Calculated properties

r2SCANh run on NiCrTiS₄ [Cm] finished: site magnetic moment (max.) = 2.79 μ_B, saturation magnetisation μ_0M_s = 0.00 T, energy by which FM order is favored over the best competing order = -10 meV per magnetic atom
r2SCAN+rVV10 run on RuVTe₃ [P2₁/m] (remark: the magnetic order is undecided) finished: site magnetic moment (max.) = 0.30 μ_B, saturation magnetisation μ_0M_s = 0.00 T, Fermi-level spin polarization magnitude = 0.00 %, energy by which FM order is favored over the best competing order = -0.9 meV per magnetic atom
DFT (r2SCAN) run on EuPdH₃ [Pm3̄m] finished: site magnetic moment (max.) = 6.74 μ_B, saturation magnetisation μ_0M_s = 1.49 T, Fermi-level spin polarization magnitude = 50 %, energy by which FM order is favored over the best competing order = 6 meV per magnetic atom
DFT (r2SCAN) run on Cs2CrF6 [I4/mmm] (remark: the magnetic order is undecided) finished: site magnetic moment (max.) = 1.60 μ_B, saturation magnetisation μ_0M_s = 0.13 T, energy by which FM order is favored over the best competing order = 0.0 meV per magnetic atom
DFT (r2SCAN) run on Fe₃Ni₂ [P4/mmm] finished: site magnetic moment (max.) = 2.94 μ_B, saturation magnetisation μ_0M_s = 2.01 T, Fermi-level spin polarization magnitude = 59 %, energy by which FM order is favored over the best competing order = 23.9 meV per magnetic atom; vs lab value: Fe0.6Ni0.4 (alloy, Fm-3m): ordered moment 2.44 μB (polycrystal, for Fe, 298 K, disordered, neutron scattering); Fe0.6Ni0.4 (alloy, L1_0, P4/mmm): saturation magnetisation 1.847 T (film, partially ordered, alternate monolayer deposition)
DFT (r2SCAN) run on CaCu3Ni4O12 [Im-3] finished: site magnetic moment (max.) = 0.75 μ_B, saturation magnetisation μ_0M_s = 0.19 T, Fermi-level spin polarization magnitude = 100 %, energy by which FM order is favored over the best competing order = 54 meV per magnetic atom
DFT (r2SCAN) run on MgNi2-type ZrFe₂ finished: site magnetic moment (max.) = 2.60 μ_B, saturation magnetisation μ_0M_s = 0.94 T, Fermi-level spin polarization magnitude = 10 %, energy by which FM order is favored over the best competing order = 67 meV per magnetic atom; vs lab value: ZrFe2 (Fd-3m): saturation moment per atom 1.047 μB (4.2 K, saturation magnetization); ZrFe2 (MgCu2 type, Fd-3m): ordered moment 1.56 μB (for Fe)
DFT (r2SCAN) run on SnVO4 [Cmmm] (remark: the magnetic order is undecided) finished: site magnetic moment (max.) = 0.82 μ_B, saturation magnetisation μ_0M_s = 0.18 T, energy by which FM order is favored over the best competing order = 1 meV per magnetic atom
DFT (r2SCAN) run on FeIr [Pm3̄m] finished: site magnetic moment (max.) = 3.35 μ_B, saturation magnetisation μ_0M_s = 0.00 T, Fermi-level spin polarization magnitude = 0.00 %, energy by which FM order is favored over the best competing order = -138 meV per magnetic atom
DFT (r2SCAN) run on Ce₃Al₄Si₆ [P3̄m1] (remark: the magnetic order is undecided) finished: site magnetic moment (max.) = 1.00 μ_B, saturation magnetisation μ_0M_s = 0.13 T, Fermi-level spin polarization magnitude = 21 %, energy by which FM order is favored over the best competing order = 1 meV per magnetic atom
DFT (r2SCAN) run on Mn₂V₃O₈ [P6₃mc] finished: site magnetic moment (max.) = 3.87 μ_B, saturation magnetisation μ_0M_s = 0.00 T, energy by which FM order is favored over the best competing order = -23 meV per magnetic atom
DFT (r2SCAN) run on Mg₂CoIr₅B₂ [P4/mbm] finished: site magnetic moment (max.) = 2.30 μ_B, saturation magnetisation μ_0M_s = 0.00 T, Fermi-level spin polarization magnitude = 0.00 %, energy by which FM order is favored over the best competing order = -19 meV per magnetic atom
r2SCAN+U run on Sr5Cr5O14 [R-3m] finished: site magnetic moment (max.) = 2.30 μ_B, saturation magnetisation μ_0M_s = 0.00 T, Fermi-level spin polarization magnitude = 99 %, energy by which FM order is favored over the best competing order = -68 meV per magnetic atom
hybrid DFT (HSE06) run on Mn₃Se₂S₄ [P3m1] (remark: the magnetic order is undecided) finished: site magnetic moment (max.) = 3.42 μ_B, saturation magnetisation μ_0M_s = 0.51 T, energy by which FM order is favored over the best competing order = 0.0 meV per magnetic atom
DFT (r2SCAN) run on BaSr₃Y₂Os₂O₁₂ [Pn3̄] finished: site magnetic moment (max.) = 1.36 μ_B, saturation magnetisation μ_0M_s = 0.00 T, energy by which FM order is favored over the best competing order = -59 meV per magnetic atom
r2SCAN+rVV10 run on CoC₂PO₄NH₆ [P1̄] finished: site magnetic moment (max.) = 2.43 μ_B, saturation magnetisation μ_0M_s = 0.00 T, energy by which FM order is favored over the best competing order = -6 meV per magnetic atom
DFT (r2SCAN) run on Mn [I4̄3m] finished: site magnetic moment (max.) = 3.93 μ_B, saturation magnetisation μ_0M_s = 0.30 T, Fermi-level spin polarization magnitude = 14 %; vs lab value: ordered moment 1.9 μB (α, for Mn, site I, low temperature)
r2SCAN+U run on CoF₃ [C2/c] finished: site magnetic moment (max.) = 3.11 μ_B, saturation magnetisation μ_0M_s = 0.00 T, energy by which FM order is favored over the best competing order = -130 meV per magnetic atom; vs lab value: CoF3 (R-3c): ordered moment 4.4 μB (for Co, 4.2 K)
r2SCAN+U run on BaFeTeO₆ [P312] (remark: the magnetic order is undecided) finished: site magnetic moment (max.) = 3.41 μ_B, saturation magnetisation μ_0M_s = 0.35 T, energy by which FM order is favored over the best competing order = 0.0 meV per magnetic atom
r2SCANh run on Ca₃FeO₆ [R3̄] (remark: the magnetic order is undecided) finished: site magnetic moment (max.) = 2.49 μ_B, saturation magnetisation μ_0M_s = 0.36 T, energy by which FM order is favored over the best competing order = 21 meV per magnetic atom
DFT (r2SCAN) run on Pt2V8O15 [C2/c] finished: site magnetic moment (max.) = 1.42 μ_B, saturation magnetisation μ_0M_s = 0.62 T, energy by which FM order is favored over the best competing order = 4 meV per magnetic atom
DFT (r2SCAN) run on Fe₁₅Pd [Pm3̄m] finished: site magnetic moment (max.) = 2.88 μ_B, saturation magnetisation μ_0M_s = 2.48 T, Fermi-level spin polarization magnitude = 65 %, energy by which FM order is favored over the best competing order = 166 meV per magnetic atom
HSEsol run on Sr₂CuCrO₃S [P4/nmm] finished: site magnetic moment (max.) = 2.27 μ_B, saturation magnetisation μ_0M_s = 0.00 T, energy by which FM order is favored over the best competing order = -17 meV per magnetic atom
DFT (r2SCAN) run on Mn₃Pd₅Sn₂ [R3̄m] finished: site magnetic moment (max.) = 4.20 μ_B, saturation magnetisation μ_0M_s = 0.00 T, Fermi-level spin polarization magnitude = 0.00 %, energy by which FM order is favored over the best competing order = -28 meV per magnetic atom
r2SCAN+U run on Sr2La2CoW2O12 [R-3m] (remark: the magnetic order is undecided) finished: site magnetic moment (max.) = 2.59 μ_B, saturation magnetisation μ_0M_s = 0.14 T, energy by which FM order is favored over the best competing order = 0.0 meV per magnetic atom
DFT (r2SCAN) run on VCrGeC [P3̄m1] finished: site magnetic moment (max.) = 2.01 μ_B, saturation magnetisation μ_0M_s = 0.00 T, Fermi-level spin polarization magnitude = 0.00 %, energy by which FM order is favored over the best competing order = -72 meV per magnetic atom
r2SCAN+rVV10 run on AgSb₂F₁₂ [P1̄] (remark: the magnetic order is undecided) finished: site magnetic moment (max.) = 0.62 μ_B, saturation magnetisation μ_0M_s = 0.06 T, energy by which FM order is favored over the best competing order = -3 meV per magnetic atom
DFT (r2SCAN) run on Nb₃Co₃C [Fd3̄m] finished: site magnetic moment (max.) = 1.76 μ_B, saturation magnetisation μ_0M_s = 0.56 T, Fermi-level spin polarization magnitude = 5 %, energy by which FM order is favored over the best competing order = 53 meV per magnetic atom
DFT (r2SCAN) run on Li₂AgF₆ [P4₂/mnm] finished: site magnetic moment (max.) = 0.39 μ_B, saturation magnetisation μ_0M_s = 0.00 T, energy by which FM order is favored over the best competing order = -28 meV per magnetic atom
hybrid DFT (HSE06) run on Dy₃CrS₆ [Pnnm] (remark: 4f moments left out; the magnetic order is undecided) finished: site magnetic moment (max.) = 2.85 μ_B, saturation magnetisation μ_0M_s = 0.18 T, energy by which FM order is favored over the best competing order = 1 meV per magnetic atom
DFT (r2SCAN) run on MgFePt₆ [P4/mmm] finished: site magnetic moment (max.) = 3.56 μ_B, saturation magnetisation μ_0M_s = 0.46 T, Fermi-level spin polarization magnitude = 17 %, energy by which FM order is favored over the best competing order = 29 meV per magnetic atom
r2SCAN+rVV10 run on NaAgMnTe₂ [P3m1] finished: site magnetic moment (max.) = 4.36 μ_B, saturation magnetisation μ_0M_s = 0.00 T, energy by which FM order is favored over the best competing order = -49.9 meV per magnetic atom